Simulation summary

hybrid DFT (HSE06) predicts that the (111) surface of Mn3Pt (Pm-3m) (4.1 Å film) (remark: doubtful: it includes the strain energy of another functional's geometry) has a surface formation energy of 2.81 J m-2.
hybrid DFT (HSE06) predicts that SnGe8C (Cm, No. 8) has a DOS near EF (about ±0.4 eV) of 0.052 states/eV per atom.
r2SCAN+rVV10 gives a sheet of MgBi2Te4 (R-3m) (1 layer) a calculated smallest direct gap of 1.680 eV.
hybrid DFT (HSE06) predicts that Ti2Ir2SiGe (P-6m2) has a c33 of 374.1 GPa, a c44 of 70.71 GPa, a highest Γ-point phonon frequency of the simulation cell of 354.2 cm^-1, a ν (Hill average) of 0.320, a longitudinal sound velocity vl (polycrystalline) of 5.623 km s⁻¹ and a S-wave velocity of the polycrystalline material of 2.892 km s⁻¹.
DFT (r2SCAN) gives the BaAg2Al2 (100) surface (I4/mmm, No. 139) (6.7 Å thin film) a DOS near EF (about ±0.2 eV) of 0.380 states/eV per atom.
vdW-DF2 gives FePtNi5 (R3m, No. 160) a DOS near EF (about ±0.4 eV) of 1.259 states/eV per atom, a DOS spin polarization near EF of -61.18 % and a largest local magnetic moment (spin contribution) of 2.602 μ_B.
DFT-PBEsol predicts that a neutral As vacancy in zircon-type ScAsO4 (I41/amd) (36-atom cell, from the pure elements) has a formation enthalpy of 7.83 eV.
hybrid DFT (HSE06) predicts that a (100) thin film of MnCo4Ni4 (film thickness ~11 Å, plane indexed on the ordered lattice, Fe replacing the outermost Ni atoms) has a DOS near EF (about ±0.2 eV) of 0.196 states/eV per atom, a DOS spin polarization near EF of 16.60 % and a largest local magnetic moment (spin contribution) of 3.876 μ_B.
r2SCAN+SOC predicts that the (010) surface of Sc6Te3SeS2 (C2/m) (17.4 Å film) has a DOS near EF (about ±0.2 eV) of 0.618 states/eV per atom.
hybrid DFT (HSE06) predicts that Ba2Ag4Sn3Bi (P-4m2, No. 115) has a DOS near EF (about ±0.4 eV) of 0.403 states/eV per atom.
hybrid DFT (HSE06) predicts that Rb2FeSe2O6 (R-3m) (remark: doubtful) has a calculated largest energy gap near the Fermi level of 3.918 eV.
MS1 gives the orthorhombic MgSnN2 (100) surface (5.9 Å thin film) a calculated smallest direct gap of 0.939 eV. Experimentally, bulk MgSnN2 (alloy, Fm-3m) has a band gap of 2.3 eV.
hybrid DFT (HSE06) gives Hg substituting for Al (site 4 of 6) in IrPtNi4Al6 (P1) (1 in 18) a DOS near EF (about ±0.4 eV) of 0.259 states/eV per atom.
DFT-PBEsol predicts that Sr substituting for Ba (site 2 of 2) in Ba2BiNbO6 (C2/c) (1 in 8) has a unit-cell parameter a of 8.450 Å, a lattice constant b of 8.587 Å, a lattice parameter c of 8.494 Å, a mean dopant-site bond length (CN = 8) of 2.824 Å and a ΔV/V (per-atom volumes) of -0.428 %.
DFT-PBEsol predicts that Cr substituting for Mo (CrMo) in HfMoO4 (I41/amd, No. 141) (1 in every 4 substituted) has an energy of substitution of 0.38 eV.
HSEsol predicts that LaNiBi (F-43m, No. 216) has a calculated energy gap of 0.57 eV.
hybrid DFT (HSE06) predicts that the Y6Au5Sn (010) surface (Cmmm, No. 65) (22.8 Å thin film) (remark: doubtful: it includes the strain energy of another functional's geometry) has a surface formation energy of 1.02 J m-2.
hybrid DFT (HSE06) predicts that a neutral Ti vacancy (site 1 of 2) in Ti4Zr2C5 (R-3m) (33-atom cell, from the pure elements) (remark: doubtful: it includes the strain energy of another functional's geometry) has a formation enthalpy of 4.21 eV.
DFT (r2SCAN) gives Sr3CoC3N3 (P63/m, No. 176) a formation energy from the elements of -0.77 eV atom⁻¹.
HSEsol predicts that Au2Ag7 (P-62m, No. 189) has a DOS near EF (about ±0.4 eV) of 0.231 states/eV per atom.
MS-PBEl predicts that the Y3Ag3Si2Ge (10-10) surface (P-62m, No. 189) (18.1 Å thin film) has a vacuum work function of 2.65 eV.
DFT-PBEsol gives MgYCo4 (F-43m, No. 216) a cell volume per atom of 13.8 Å3/atom.
DFT (r2SCAN) predicts that a neutral Li vacancy defect (VLi) (site 6 of 6) in Li6CuB4O10 (P1, No. 1) (42-atom supercell, elemental reference states) has a formation enthalpy of 3.00 eV.
MACE-MPA-0 (machine-learned potential) predicts that S substituting for O (SO) in Ba2ScIrO6 (Fm-3m, No. 225) (1 in every 18 substituted) has an energy of substitution of 3.25 eV.